1. L12 NbRh₃: HSEsol isotropic shear modulus 184 GPa, isotropic Young's modulus 460 GPa, isotropic Poisson's ratio 0.252, elastic constant C11 498 GPa, elastic constant C12 214 GPa, elastic constant C13 214 GPa
2. WB₄ (P6₃/mmc, #194): HSE06 elastic constant C33 1053 GPa, elastic constant C44 182 GPa, elastic constant C66 236 GPa
3. Zn2MoO4(SeO3) (P21): vdW-DF-cx formation energy -1.52 eV/atom
4. Ga4SnSe7 (Pc): PBEsol volume 26.2 Å³/atom; vs experiment: volume 26.25 Å³/atom (293 K, diffraction)
5. AlVTe₂O₈ (P2₁/c, #14), structure from r2SCAN with the rVV10 vdW correction: HISS calculated band gap 4.46 eV; vs experiment: band gap 2.9 eV (UV-vis diffuse reflectance)
6. C15 TaV2 (Fd-3m): revPBE+D3 elastic constant C33 289 GPa, elastic constant C44 38.8 GPa, elastic constant C66 38.8 GPa
7. C54-TiSi₂: r²SCAN+rVV10 bulk modulus 152 GPa; vs experiment: bulk modulus 148.9 GPa (single crystal, Hill average of Nakamura's measured elastic constants)
8. β-K2SO4-type Tl₂SeO₄: vdW-DF-cx volume 18.5 Å³/atom; vs experiment: volume 18.91 Å³/atom (diffraction)
9. β-Ga₂Se₃, r2SCAN-optimized structure: G0W0 from HSE06 calculated least direct gap 2.65 eV; vs experiment: band gap 1.98 eV (β, 300 K, electrical)
10. La₁₀OSe₁₄ (I4₁/acd, #142): RPBE volume 28.0 Å³/atom; vs experiment: volume 26.52 Å³/atom (153 K, diffraction)
11. CsDyCdSe3 (Cmcm): r²SCAN0 formation energy -1.71 eV/atom
12. Mn₂ZnAs₂ (P3̄m1, #164): LDA (remark: it relaxed far from the starting structure) lattice constant a 3.525 Å, lattice constant c 6.937 Å; vs experiment: a = 4.099, c = 6.572 Å (diffraction)
13. NdB₄ (P4/mbm, #127): MS2 lattice constant a 7.182 Å, lattice constant c 4.096 Å; vs experiment: a = 7.22, c = 4.103 Å (295 K, powder XRD)
14. cubic perovskite KMgF₃: rVV10 elastic constant C33 139 GPa, elastic constant C44 46.0 GPa, elastic constant C66 46.0 GPa; vs experiment: C44 49.83 GPa
15. 1T-ZrSe2 (P-3m1): B3LYP (remark: it relaxed far from the starting structure) calculated band gap 1.79 eV; vs experiment: band gap 1.1 eV (1T)
16. γ-CuTi-type ZrAg: LAK volume 21.4 Å³/atom; vs experiment: volume 19.85 Å³/atom (diffraction)
17. Cr5B3 (I4/mcm): HSEsol spin moment of Cr 1.57 μB
18. NaYTe₄O₁₀ (P4₂/nbc, #133): r²SCANh formation energy -1.68 eV/atom
19. half-Heusler MnPtSn: BLYP volume 21.1 Å³/atom; vs experiment: volume 20.47 Å³/atom (diffraction)
20. CuAl2-type FeGe₂: r²SCAN0 (remark: in its own antiferromagnetic order) net magnetic moment 0.00 μB/atom
21. A15 Mo3Si (Pm-3n): vdW-DF-cx isotropic shear modulus 137 GPa, isotropic Young's modulus 350 GPa, isotropic Poisson's ratio 0.280, elastic constant C11 499 GPa, elastic constant C12 149 GPa, elastic constant C13 149 GPa; vs experiment: Young's modulus 294.2 GPa (293 K), C11 505 GPa (single crystal, nanoindentation)
22. GaCl3 (C2/m): PET-OMat (a learned potential that was trained on PBE), at its own relaxed structure and not DFT's formation energy -1.10 eV/atom; vs experiment: formation enthalpy -525 kJ/mol, or -1.36 eV/atom (298 K, thermochemical tables)
23. CsLiSO₄ (Pnma, #62): HSE06 calculated band gap 6.98 eV
24. monticellite (CaMgSiO₄): rev-vdW-DF2 elastic constant C33 221 GPa, elastic constant C44 60.7 GPa, elastic constant C66 49.6 GPa